Calculated properties

At the DFT-HSE06 level, InSiTe3 [P-31m, #162] shows a calculated minimum vertical band gap of 1.289 eV.
At the DFT-r2SCAN level, TiRuFeGe [F-43m, #216] (+3% axial strain in the [001] direction) shows a calculated minimum vertical band gap of 0.291 eV.
At the DFT-r2SCAN level, LiAgGa2Se4 [I-4, #82] shows a min. optical phonon freq. at Γ (imag. as negative) of 45.67 cm-1, an ε_∞ (isotropic average) of 6.343 and an isotropically averaged refractive index n(λ → ∞) of 2.519.
At the DFT-PBEsol level, LiTaOsPb [F-43m, #216] shows a hole effective mass m_h* harmonically averaged over directions of 0.479 m_e, an arithmetic mean of the Voigt and Reuss shear moduli of 64.66 GPa, a Young's modulus (Voigt–Reuss–Hill average) of 172.7 GPa, a C11 of 233.4 GPa and a C12 of 145.5 GPa.
Experimentally, unstrained PtSn (P63/mmc) has a volume of 19.91 Å³/atom (diffraction). According to SG4, niggliite (PtSn) ((0001)-plane biaxial strain: +1.5%) has an atomic volume of 20 Å³ per atom.
According to rigid-ion Morse (force field), MgZn2O3 [I-4m2, #119] ((110)-plane biaxial strain: -2.25%) has a strain energy per atom of 3.136 meV atom⁻¹ and a mean biaxial stress (tension positive) of -1.993 GPa.
At the DFT-PBEsol level, NbRu2Al [Fm-3m, #225] (+0.8% axial strain in the [001] direction) shows a density of states within about 0.2 eV of the Fermi energy of 0.081 states/eV per atom, a strain energy per atom of 0.952 meV atom⁻¹ and a σ (uniaxial, tension positive) of 2.662 GPa.
At the DFT-HSE06 level, LaYCN2O2 [P3m1, #156] shows a calculated energy gap of 5.1 eV.
According to DFT-r2SCAN, PtPdNi2Si2 [P4mm, #99] has a min. optical phonon freq. at Γ (imag. as negative) of 104.5 cm-1.
At the HISS level, PdMn7 [Fm-3m, #225] ((001)-plane biaxial strain: -3%) (remark: doubtful: the cells may be in different spin or electronic states, so their differences needn't come from the stated change) shows a net magnetic moment μ of 2.3 μB per atom.
According to PET-OMat-S (machine-learned potential), TaTiWMo [F-43m, #216] has an atomic volume of 16 Å³ per atom.
According to DFT-HSE06, BiAlF6 [R-3, #148] (at p = 8 GPa) has an atomic volume of 12 Å³ per atom.
At the DFT-r2SCAN level, Y3InSc4Te4 [I4mm, #107] (remark: doubtful: the cell and its end members may not have kept one structure) shows an energy of mixing ΔE_mix (reference states: YScTe and InScTe, both in space group P4/nmm) of 63.06 meV atom⁻¹.
At the DFT-PBEsol level, ScZrN [P3m1, #156] shows an enthalpy of formation of -1.3 eV/atom.
At the PET-OMat-S+D3(BJ) (machine-learned potential) level, ordered GaMo0.5W0.5O4F [P-4m2, #115] (+1.6% axial strain in the [100] direction) (remark: without LO-TO splitting) shows a highest-frequency Γ mode without LO–TO splitting of 954 cm-1.
At the HSE06+D3(BJ) level, TiNbSe4 [P2/m, #10] ((001)-plane biaxial strain: -2%) shows a min. optical phonon freq. at Γ (imag. as negative) of 130.0 cm-1.